{"formula": "BiGa2Sb", "sg": "I-42d", "xc": "r2SCAN+rVV10", "volume [Å³/atom]": 29.9}
{"formula": "rock-salt CaO", "sg": "Fm-3m", "xc": "r2SCAN0", "volume [Å³/atom]": 13.7, "observed": "volume 13.95 Å³/atom (298 K, diffraction)"}